Computed values

According to r2SCAN+rVV10, ordered AgBr₀.₅Cl₀.₅ (#123) has an average volume per atom of 22.2 Å^3/atom. At the r2SCAN+rVV10 level, Se4SCl2 (P1) shows an average volume per atom of 27.2 Å^3/atom. According to r2SCANh, Li₂BeSiO₄ (#121) has an average volume per atom of 8.5 Å^3/atom. Experiment gives Li2BeSiO4 (Pc) a volume of 8.88 Å³/atom (diffraction). At the HSEsol level, Mg4CdS5 (I4/mmm) shows an average volume per atom of 17.8 Å^3/atom. According to DFT-r2SCAN, LiReO₄ (#152) has an average volume per atom of 17.0 Å^3/atom. In the lab, LiReO4 (P-1) shows a volume of 14.47 Å³/atom (diffraction). At the DFT-r2SCAN level, CsTl₂TaS₄ (#112) shows an average volume per atom of 31.7 Å^3/atom. According to r2SCAN+rVV10, tetragonal Mn2Sb (P4/nmm) has an average volume per atom of 18.3 Å^3/atom. As measured, it has a volume of 18.17 Å³/atom (diffraction). At the DFT-r2SCAN level, Y₃ZrSb₅ (#193) shows an average volume per atom of 26.2 Å^3/atom. According to r2SCAN+U, K₂NaAlF₆ (#225) has an average volume per atom of 13.2 Å^3/atom. In experiments on K2NaAlF6 (Fm-3m), the volume is 13.36 Å³/atom (diffraction). According to r2SCAN+U, K₃Ni₂O₅ (#2) has an average volume per atom of 16.1 Å^3/atom. At the r2SCAN+U level, Li₃VO₄ (#74) (no spin) shows an average volume per atom of 10.9 Å^3/atom. In experiments on Li3VO4 (Pmn21), the volume is 10.65 Å³/atom (diffraction). At the DFT-r2SCAN level, AgIO₃ (#14) shows an average volume per atom of 15.7 Å^3/atom. In the lab, AgIO3 (Pca21) shows a volume of 15.94 Å³/atom (diffraction).